Simulation summary

crystal	space group	functional	result	lab value
Ag2HgGeS4	I-42m	r2SCAN	orientation-averaged linear expansion coefficient α(300 K) 4.9 ×10⁻⁶ K⁻¹; linear thermal expansivity α averaged over the range 300–1000 K 5.6 ×10⁻⁶ K⁻¹; fully quasi-harmonic thermal expansion coefficient at 300 K 5.1 ×10⁻⁶ K⁻¹; thermodynamic Gruneisen parameter (300 K) 0.53; thermal pressure slope αV·KT at 300 K 0.87 MPa/K; ΔVZP/V_static 0.48 % of volume	-
Ga4SbAs3	P-43m	r2SCAN+rVV10	orientation-averaged linear expansion coefficient α(300 K) 6.5 ×10⁻⁶ K⁻¹; linear thermal expansivity α averaged over the range 300–1000 K 6.9 ×10⁻⁶ K⁻¹; fully quasi-harmonic thermal expansion coefficient at 300 K 6.6 ×10⁻⁶ K⁻¹; thermodynamic Gruneisen parameter (300 K) 0.81; thermal pressure slope αV·KT at 300 K 1.3 MPa/K; ΔVZP/V_static 0.36 % of volume	-
RuIr3O8	Immm	r2SCAN	orientation-averaged linear expansion coefficient α(300 K) 3.6 ×10⁻⁶ K⁻¹; linear thermal expansivity α averaged over the range 300–1000 K 5.1 ×10⁻⁶ K⁻¹; fully quasi-harmonic thermal expansion coefficient at 300 K 3.7 ×10⁻⁶ K⁻¹; thermodynamic Gruneisen parameter (300 K) 1.09; thermal pressure slope αV·KT at 300 K 3.0 MPa/K; ΔVZP/V_static 0.64 % of volume	-
BeTe	F-43m	r2SCAN	orientation-averaged linear expansion coefficient α(300 K) 8.4 ×10⁻⁶ K⁻¹; linear thermal expansivity α averaged over the range 300–1000 K 10.0 ×10⁻⁶ K⁻¹; fully quasi-harmonic thermal expansion coefficient at 300 K 8.6 ×10⁻⁶ K⁻¹; thermodynamic Gruneisen parameter (300 K) 0.96; thermal pressure slope αV·KT at 300 K 1.5 MPa/K; ΔVZP/V_static 0.83 % of volume	linear thermal expansion coefficient = 7.66 10⁻⁶/K (300 K, handbook value)
Sr2YRuO6 (strontium yttrium ruthenate)	P2_1/c	r2SCAN	orientation-averaged linear expansion coefficient α(300 K) 8.1 ×10⁻⁶ K⁻¹; linear thermal expansivity α averaged over the range 300–1000 K 9.2 ×10⁻⁶ K⁻¹; fully quasi-harmonic thermal expansion coefficient at 300 K 8.4 ×10⁻⁶ K⁻¹; thermodynamic Gruneisen parameter (300 K) 1.45; thermal pressure slope αV·KT at 300 K 3.6 MPa/K; ΔVZP/V_static 0.63 % of volume	-
BaBiO(BO3)	Pnma	r2SCAN	orientation-averaged linear expansion coefficient α(300 K) 16.2 ×10⁻⁶ K⁻¹; fully quasi-harmonic thermal expansion coefficient at 300 K 18.4 ×10⁻⁶ K⁻¹; thermodynamic Gruneisen parameter (300 K) 1.22; thermal pressure slope αV·KT at 300 K 2.4 MPa/K; ΔVZP/V_static 0.68 % of volume; equilibrium volume at 300 K 15.73 Å³/atom	BaBiO(BO3) (phase not stated): linear thermal expansion coefficient = 11 10⁻⁶/K (polycrystal, crystallized glass sample)
MnFeGe	P-3m1	r2SCAN	orientation-averaged linear expansion coefficient α(300 K) 19.1 ×10⁻⁶ K⁻¹; fully quasi-harmonic thermal expansion coefficient at 300 K 22.0 ×10⁻⁶ K⁻¹; electronic contribution to the CTE -0.1 ×10⁻⁶ K⁻¹; thermodynamic Gruneisen parameter (300 K) 1.66; thermal pressure slope αV·KT at 300 K 4.9 MPa/K; ΔVZP/V_static 0.72 % of volume	-
anticotunnite magnesium silicide	-	r2SCAN	orientation-averaged linear expansion coefficient α(300 K) 18.5 ×10⁻⁶ K⁻¹; fully quasi-harmonic thermal expansion coefficient at 300 K 20.0 ×10⁻⁶ K⁻¹; thermodynamic Gruneisen parameter (300 K) 1.66; thermal pressure slope αV·KT at 300 K 3.2 MPa/K; ΔVZP/V_static 0.85 % of volume; equilibrium volume at 300 K 19.93 Å³/atom	Mg2Si (CaF2 type, Fm-3m): linear thermal expansion coefficient = 14.8 10⁻⁶/K; Mg2Si (Fm-3m): Grüneisen parameter = 1.17 (polycrystal, 295 K, macroscopic value from thermal expansion and calorimetry), volume = 21.22 Å³/atom (diffraction)
V5S8 (pentavanadium octasulfide)	C2/m	r2SCAN	orientation-averaged linear expansion coefficient α(300 K) 10.7 ×10⁻⁶ K⁻¹; linear thermal expansivity α averaged over the range 300–1000 K 11.7 ×10⁻⁶ K⁻¹; fully quasi-harmonic thermal expansion coefficient at 300 K 11.1 ×10⁻⁶ K⁻¹; thermodynamic Gruneisen parameter (300 K) 1.03; thermal pressure slope αV·KT at 300 K 2.2 MPa/K; ΔVZP/V_static 0.65 % of volume	-
V5Sb4	I4/m	r2SCAN	orientation-averaged linear expansion coefficient α(300 K) 11.3 ×10⁻⁶ K⁻¹; fully quasi-harmonic thermal expansion coefficient at 300 K 11.6 ×10⁻⁶ K⁻¹; electronic contribution to the CTE -0.3 ×10⁻⁶ K⁻¹; thermodynamic Gruneisen parameter (300 K) 1.08; thermal pressure slope αV·KT at 300 K 2.1 MPa/K; ΔVZP/V_static 0.47 % of volume	-
α-GeTe	R3m	r2SCAN+rVV10	orientation-averaged linear expansion coefficient α(300 K) 14.1 ×10⁻⁶ K⁻¹; linear thermal expansivity α averaged over the range 300–1000 K 14.2 ×10⁻⁶ K⁻¹; fully quasi-harmonic thermal expansion coefficient at 300 K 15.5 ×10⁻⁶ K⁻¹; thermodynamic Gruneisen parameter (300 K) 0.96; thermal pressure slope αV·KT at 300 K 1.4 MPa/K; ΔVZP/V_static 0.23 % of volume	linear thermal expansion coefficient = 23 10⁻⁶/K (298 K)
TaW3	Immm	r2SCAN	orientation-averaged linear expansion coefficient α(300 K) 4.5 ×10⁻⁶ K⁻¹; linear thermal expansivity α averaged over the range 300–1000 K 4.7 ×10⁻⁶ K⁻¹; fully quasi-harmonic thermal expansion coefficient at 300 K 4.6 ×10⁻⁶ K⁻¹; thermodynamic Gruneisen parameter (300 K) 1.59; thermal pressure slope αV·KT at 300 K 3.9 MPa/K; ΔVZP/V_static 0.17 % of volume	-
CuInCr4Se8	F-43m	r2SCAN	orientation-averaged linear expansion coefficient α(300 K) 9.8 ×10⁻⁶ K⁻¹; linear thermal expansivity α averaged over the range 300–1000 K 10.3 ×10⁻⁶ K⁻¹; fully quasi-harmonic thermal expansion coefficient at 300 K 10.3 ×10⁻⁶ K⁻¹; thermodynamic Gruneisen parameter (300 K) 1.21; thermal pressure slope αV·KT at 300 K 2.2 MPa/K; ΔVZP/V_static 0.44 % of volume	-
Ni3Cu	Pm-3m	r2SCAN	orientation-averaged linear expansion coefficient α(300 K) 12.1 ×10⁻⁶ K⁻¹; linear thermal expansivity α averaged over the range 300–1000 K 13.1 ×10⁻⁶ K⁻¹; fully quasi-harmonic thermal expansion coefficient at 300 K 12.9 ×10⁻⁶ K⁻¹; electronic contribution to the CTE 0.2 ×10⁻⁶ K⁻¹; thermodynamic Gruneisen parameter (300 K) 1.99; thermal pressure slope αV·KT at 300 K 7.3 MPa/K	-
Sr3SiO5 (tristrontium silicate)	P4/ncc	r2SCAN	orientation-averaged linear expansion coefficient α(300 K) 9.8 ×10⁻⁶ K⁻¹; linear thermal expansivity α averaged over the range 300–1000 K 10.9 ×10⁻⁶ K⁻¹; fully quasi-harmonic thermal expansion coefficient at 300 K 10.2 ×10⁻⁶ K⁻¹; thermodynamic Gruneisen parameter (300 K) 0.76; thermal pressure slope αV·KT at 300 K 1.7 MPa/K; ΔVZP/V_static 0.67 % of volume	-
D03 triiron silicide	-	r2SCAN	orientation-averaged linear expansion coefficient α(300 K) 16.8 ×10⁻⁶ K⁻¹; linear thermal expansivity α averaged over the range 300–1000 K 18.1 ×10⁻⁶ K⁻¹; fully quasi-harmonic thermal expansion coefficient at 300 K 19.1 ×10⁻⁶ K⁻¹; electronic contribution to the CTE 0.2 ×10⁻⁶ K⁻¹; thermodynamic Gruneisen parameter (300 K) 2.53; thermal pressure slope αV·KT at 300 K 8.6 MPa/K	linear thermal expansion coefficient = 14.4 10⁻⁶/K (298 K)